With AFQMC, we obtain for boron nitride (BN) in P$\bar{6}$m2 a cohesion energy of 6.768 eV atom⁻¹. Measurements on BN (phase not stated) find a cohesive energy of 1286.9 kJ/mol (atomization enthalpy at 298 K).
Calculations on As1 Cs1 S2 in Cm with AFQMC yield a cohesion energy of 3.003 eV atom⁻¹.
Calculations on AlP in P42/mnm with AFQMC yield a cohesion energy of 4.236 eV atom⁻¹. Measurements on AlP (F-43m) find a cohesive energy of 4.31 eV per atom (with the zero-point energy taken out).
With AFQMC, we obtain for Ga1 H4 In1 Na2 in Amm2 a cohesion energy of 2.261 eV atom⁻¹.
Calculations on zinc-blende gallium monophosphide with AFQMC yield a cohesion energy of 3.762 eV atom⁻¹. When it is measured, the cohesive energy is 163 kcal/mol.
With AFQMC, we obtain for Pb2 S1 Te1 in R$\bar{3}$m a cohesion energy of 3.547 eV atom⁻¹.
With AFQMC, we obtain for Cl2 I1 Na1 in R$\bar{3}$m a cohesion energy of 2.256 eV atom⁻¹.
Calculations on Al2 Ge1 Mg1 N4 in I$\bar{4}$2m with AFQMC yield a cohesion energy of 5.163 eV atom⁻¹.